Computed values

1. ordered Si0.5Ge0.25Sn0.25 [R3m, No. 160], at 8 GPa: rSCAN density of states within about 0.2 eV of the Fermi level 0.060 states/eV per atom
2. Ag2GaAl2 [P-3m1, No. 164]: r2SCAN density of states within about 0.2 eV of the Fermi level 0.335 states/eV per atom, Drude plasma energy (mean over directions) 6.865 eV, Drude plasma energy (in the basal plane) 7.188 eV, Drude plasma energy (along c) 6.168 eV, resistivity times mean free path, ρλ (mean over directions) 11.05 10⁻¹⁶ Ω m², resistivity times mean free path, ρλ (in the basal plane) 10.31 10⁻¹⁶ Ω m²
3. Ga3Pt2 [P-3m1, No. 164]: LDA calculated band gap 0.00 eV
4. Ga2AlPAs2 [Imm2]: r2SCAN (remark: without LO-TO splitting) highest zone-center phonon frequency 419 cm⁻¹
5. corundum-type vanadium sesquioxide: r2SCAN density of states within about 0.4 eV of the Fermi level 0.479 states/eV per atom, spin polarisation near the Fermi level 99.15 %, largest spin moment on one atom 1.659 μB [observed: ordered moment = 1.2 μB (for V)]
6. V4IBr7 [P3m1]: GW (G0W0 from r2SCAN) (remark: not the ground state) calculated band gap 3.65 eV
7. CaSr2Sb2 [P-3m1, No. 164]: LDA lowest optical phonon at the zone centre (negative if imaginary) 70.56 cm⁻¹
8. Pb2HfNbO6 [R3m, No. 160]: PBEsol calculated band gap 0.00 eV
9. SrMg2AsP [P3m1, No. 156], (1,1) superlattice: PET-MAD-S 1.6 (machine-learned potential) bulk modulus 50 GPa
10. LiGaSeS [I212121, No. 24], +1.5% (001) biaxial strain, out-of-plane dimension fixed: r2SCAN mean distance to the nearest neighbour 2.380 Å, longest distance from S to its first shell of neighbours 2.494 Å
11. Ba3P2Se8 [R-3m, No. 166]: r2SCAN+D3(BJ)-ATM mean electron effective mass 0.25 electron masses
12. Cu2TiAs2 [P-3m1, No. 164]: r2SCAN+D3(BJ)+SOC formation energy -0.42 eV per atom
13. Ti7AlN2 [Fm-3m]: SevenNet-0 (machine-learned potential) longitudinal speed of sound in a polycrystal 6.649 km/s, transverse speed of sound in a polycrystal 3.493 km/s, elastic Debye temperature 477.3 K
14. B5PAs3Sb [R3m]: PBEsol bulk modulus 135 GPa
15. In3Ga3S3TeSe2 [P31m, No. 157]: HSE06+D3(BJ) calculated band gap 1.15 eV
16. SnPtS4 [P3m1], 2 + 2 superlattice: rev-vdW-DF2 volume 21.0 Å³ per atom
17. NbWSiC3 [P3m1, No. 156]: PBEsol volume 12.2 Å³ per atom
18. VW3Se7Te [P3m1, No. 156]: r2SCAN+D3(BJ) formation energy -0.59 eV per atom
19. MgNbCuNi [F-43m, No. 216]: LDA formation energy -0.06 eV per atom
20. Zn3Al2S5Se [R3], -1.5% biaxial strain in the (0001) plane: PBEsol energy relative to the unstrained cell 2.968 meV/atom, mean in-plane stress, positive in tension -1.563 GPa
21. TiWS2Te2 [P-6m2, No. 187]: HSE06 net magnetic moment 0.01 μB per atom
22. SnSi5 [I-4m2]: AFQMC cohesive energy 4.458 eV/atom
23. ordered Al0.8Ga0.2 [I4/m, No. 87]: PBEsol bulk modulus 76 GPa
24. Zn3AsBr3 [Pm, No. 6]: WC mean electron effective mass 0.17 electron masses
25. L12 TaRh3, under +6.75% shear between [110] and [001]: optB88-vdW (remark: without LO-TO splitting) highest zone-center phonon frequency 254 cm⁻¹
26. YZrPSe [R3m, No. 160]: LDA formation energy -1.66 eV per atom
27. TlGaAlP3 [P3m1, No. 156]: MACE-MPA-0 (machine-learned potential) bulk modulus 78 GPa
28. chalcopyrite silver indium telluride, at 0.5 GPa: r2SCAN lowest optical phonon at the zone centre (negative if imaginary) 27.64 cm⁻¹
29. K2H2S [C2/c, No. 15]: HSE06 calculated smallest direct gap 4.936 eV
30. aluminum nitride [P42/mnm, No. 136], at 6 GPa: PET-OMat-S+D3(BJ) (machine-learned potential) volume 10.5 Å³ per atom [observed: AlN (P63mc) at ambient pressure: volume = 10.43 Å³/atom (diffraction)]
31. Ru2Pt [P-62m, No. 189]: MACE-MPA-0 (machine-learned potential) formation energy 0.05 eV per atom
32. Ta2WB6 [R-3m, No. 166]: PET-OMat-S (machine-learned potential) lowest optical phonon at the zone centre (negative if imaginary) 99.80 cm⁻¹